Calculated properties

[SevenNet-l3i5+D3(BJ) (machine-learned potential)] ScInAl2O6 (R3): volume = 10.1 Å³/atom
[r²SCAN] chalcopyrite CuGaS2 (I-42d): volume = 18.6 Å³/atom; vs experiment: volume 18.72 Å³/atom (diffraction)
[GGA-PBEsol] PtGeSe (Pca21): volume = 18.2 Å³/atom; vs experiment: volume 18.24 Å³/atom (diffraction)
[GGA-PBEsol] FeSnAs (Pmn2_1): volume = 17.4 Å³/atom
[r²SCAN] Mg2SiGeP4 (I-4): volume = 21.4 Å³/atom
[MACE-MPA-0 (machine-learned potential)] SbTaO4 (Pc): volume = 14.0 Å³/atom; vs experiment: SbTaO4 (Pnna): volume 13.37 Å³/atom (diffraction)
[CHGNet 0.3.0 (machine-learned potential)] Mg5Se2Te3 (C2/m): volume = 24.6 Å³/atom
[GGA-PBEsol] clinocervantite (SbO2): volume = 12.8 Å³/atom; vs experiment: volume 12.66 Å³/atom (diffraction)
[PET-OMat-S (machine-learned potential)] rock-salt GaAs: volume = 19.5 Å³/atom; vs experiment: GaAs (F-43m): volume 22.59 Å³/atom (diffraction)
[GGA-PBEsol] SnSi7 (P-43m): volume = 21.7 Å³/atom
[PET-MAD-S 1.6 (machine-learned potential)] cotunnite (PbCl2) (Pnma): volume = 26.8 Å³/atom; vs experiment: volume 25.91 Å³/atom (diffraction)
[PET-MAD-S 1.6 (machine-learned potential)] Al4PAs2Sb (P3m1): volume = 23.9 Å³/atom
[DFT-LDA] Mg2GeSiN4 (P2_1): volume = 11.0 Å³/atom
[GGA-PBE] BaCaGa8 (Cmmm): volume = 22.2 Å³/atom
[PBE+D3(BJ)] 1T-PtSSe: volume = 18.3 Å³/atom
[PET-OMat-S (machine-learned potential)] 2H-GaP: volume = 20.9 Å³/atom; vs experiment: GaP (F-43m): volume 20.24 Å³/atom (diffraction)